compound & symmetry & system & measured & method & remark & volume [Å³ per atom] \\
\hline
Y$_{6}$As$_{5}$S & C2/m & +3% biaxial strain in the (001) plane & - & r2SCAN meta-GGA & - & 25.0 \\
Mn$_{8}$V & I4/mmm & - & - & PET-OMat-S (machine-learned potential) & - & 11.3 \\
C5H8Te3 & C2/c & at 6 GPa & - & r2SCAN+rVV10 & - & 11.3 \\
CS$_{14}$ & R$\bar{3}$m & at 1.5 GPa & CS14 (R-3m) at ambient pressure: volume 25.30 Å³/atom (diffraction) & r2SCAN+D3(BJ) & - & 23.2 \\
HfVCN & R3m & -1.5% uniaxial strain along [1-100] & - & DFT (PBEsol) & - & 10.1 \\
Sr2MgGeN & P21/m & - & - & PET-OMat-S (machine-learned potential) & - & 24.5 \\
ordered TiTaSe$_{3.5}$Te$_{0.5}$ & Pm & - & - & r2SCAN+D3(BJ) & - & 22.7 \\
MnLiTl$_{2}$H$_{6}$ & P$\bar{3}$m1 & at 4 GPa & - & r2SCAN meta-GGA & - & 11.1 \\
carbon diselenide & P4$_{2}$/mnm & - & - & optB88-vdW & - & 30.5 \\
PbAg$_{2}$SiO$_{4}$ & I$\bar{4}$ & at 4 GPa & - & DFT (PBEsol) & - & 13.6 \\
C$_{6}$N$_{6}$O$_{3}$ & P2$_{1}$ & at 2 GPa & - & r2SCAN+D4 & - & 11.4 \\
NiFeMn$_{8}$Ti$_{10}$ & I4/mmm & - & - & MACE-MPA-0 (machine-learned potential) & - & 13.2 \\
CaCu2VS4 & I-42m & at 3 GPa & - & r2SCAN meta-GGA & - & 19.6 \\
C$_{18}$H$_{12}$N$_{2}$S$_{2}$ & P$\bar{1}$ & at 2 GPa & - & r2SCAN+D3(BJ)-ATM & - & 9.4 \\
NiCo$_{2}$FeMn & Fmm2 & - & - & DFT (PBEsol) & - & 10.6 \\
ordered W$_{0.75}$Mo$_{0.25}$O$_{3}$ & I4mm & +1% biaxial strain in the (110) plane & - & DFT (PBEsol) & - & 14.1 \\
UAsTe & P4/nmm & +4.5% biaxial strain in the (001) plane & unstrained UAsTe (P4/nmm): volume 25.36 Å³/atom (diffraction) & HISS & doubtful: the run may have ended in a false, metastable or unconverged electronic or spin state & 26.9 \\
Sn$_{2}$InAg$_{9}$ & P$\bar{6}$m2 & - & - & AM05 & - & 18.6 \\
disodium dimolybdate & P$\bar{1}$ & - & - & DFT (PBEsol) & - & 14.3 \\
Sn5STe4 & R-3m & - & - & MACE-MPA-0 (machine-learned potential) & - & 31.1 \\
Cu$_{2}$Co$_{7}$Y$_{3}$ & R$\bar{3}$m & - & - & MACE-MPA-0 (machine-learned potential) & - & 14.9 \\
NiFe$_{3}$N$_{4}$ & P$\bar{4}$3m & - & - & r2SCAN meta-GGA & - & 9.4 \\
ordered BaSi$_{0.5}$Ge$_{0.5}$Te$_{3}$ & P$\bar{1}$ & P-1 order with 0% unlike pairs & - & r2SCAN meta-GGA & - & 38.1 \\
PbTlIBr$_{2}$ & Cmc2$_{1}$ & - & - & r2SCAN meta-GGA & - & 37.5 \\
V2CrIr9 & P4/mmm & - & - & SevenNet-0 (machine-learned potential) & - & 14.1 \\
Ga$_{4}$Co$_{2}$Fe & I4/mmm & +2.4% biaxial strain in the (001) plane & - & DFT (PBEsol) & - & 13.0 \\
Pd$_{3}$Si$_{4}$ & C2/m & +2% biaxial strain in the (001) plane & - & r2SCAN meta-GGA & - & 16.1 \\
CO2 & Pnma & - & CO2 (Pa-3): volume 14.82 Å³/atom (150 K, diffraction) & HSE06+D3 & - & 15.3 \\
VNa$_{3}$Te$_{4}$ & R3m & at 3 GPa & - & MACE-MPA-0+D3(BJ) (machine-learned potential) & - & 25.8 \\
SnPb4S2Te3 & I4mm & -1.6% biaxial strain in the (001) plane & - & r2SCAN meta-GGA & - & 30.8 \\
CH$_{5}$NS$_{2}$ & Pc & at 4 GPa & - & r2SCAN+D3(BJ) & - & 10.6 \\
1T-niobium(IV) sulfide & P$\bar{3}$m1 & -1.2% uniaxial strain along [1-100] & - & rev-vdW-DF2 & - & 18.7 \\